Within GGA-PBEsol, monoclinic CoMnLa2SiGe in Pm (2/2 superlattice) (remark: doubtful: the average over energy may be far from the value at the Fermi level itself, and can even change the other way) is found to have an average DOS within approximately ±0.4 eV of the Fermi level of 0.867 states/eV per atom and a spin polarisation near the Fermi level of -20.57 %.

tetragonal AgNaCl2 in P4/mmm (1/1 superlattice) was studied in GGA-PBEsol, where its electron effective mass equals 0.29 m_0.

A 2D sheet of InTe (double layer, interlayer rotation 180°, Te–Te eclipsed across the interface) was studied in PBE+D3, where its valence band maximum below the vacuum level equals 5.19 eV.

Within RPBE, orthorhombic Nb2AsP in Imm2 is found to have an average DOS within approximately ±0.4 eV of the Fermi level of 0.320 states/eV per atom.

Within PBE+D3(BJ), AlPS2Se2 in P-4 is found to have a harmonic mean of the directional hole effective masses of 0.961 m_0.

bcc Fe in Im-3m was studied in SevenNet-0 (machine-learned potential), where its cell volume per atom equals 11.5 Å³/atom. In experiments on Fe (Im-3m), the volume is 11.78 Å³/atom (298 K, diffraction).

Ag2CuAl in P4/mmm was studied in EAM (force field), where its single-crystal elastic constant C44 equals 56.27 GPa, its maximum zone-centre vibrational frequency of the computational cell equals 272.9 cm⁻¹, its Poisson's ratio from the Hill-averaged bulk and shear moduli equals 0.351, its aggregate compressional wave velocity VP equals 4.687 km/s, its aggregate shear-wave velocity VS equals 2.244 km/s and its θD^el equals 299.5 K.

rhombohedral K2SeBr3Cl3 in R3m (1/1 superlattice) was studied in MACE-MPA-0 (machine-learned potential), where its enthalpy of formation equals -1.14 eV/atom.

Li2TaNbO6 in R3 (2 + 2 superlattice) was studied in r²SCAN (remark: doubtful), where its electron effective mass equals 1.31 m_0.

Within PW91, TaVNb2As2P2 in Pmm2 (1 + 1 superlattice) is found to have a theoretical bandgap of 0.00 eV.

orthorhombic Ni2PdCoGe2Si2 in Pmm2 (1/1 superlattice) was studied in GGA-PBEsol, where its enthalpy of formation equals -0.40 eV/atom.

hexagonal SnGeC2 in P63mc was studied in GLLB-SC, where its electron effective mass equals 0.14 m_0.

orthorhombic InTlY2O2Se2 in Pmm2 (2/2 superlattice) was studied in GGA-PBEsol (remark: doubtful: it includes the strain energy of another functional's geometry), where its enthalpy of formation equals -1.56 eV/atom.

Within GGA-PBE, Li2NbBiO6 in R32 (2 + 2 superlattice) is found to have an electron effective mass of 0.61 m_0.

Within GGA-PBEsol, trigonal TiNbN2 in P-3m1 is found to have a cell volume per atom of 10.2 Å³/atom.

Within PBE+D3(BJ), a 2D sheet of HfTe2 (2L, θ = 0°, Te aligned over a deeper Te atom) is found to have a cell length a of 3.889 angstrom, an average nearest-neighbour interatomic distance of 2.874 angstrom, a separation of the outermost nuclei along the surface normal of 10.21 angstrom and a vertical separation of the two layer centers of 6.617 angstrom.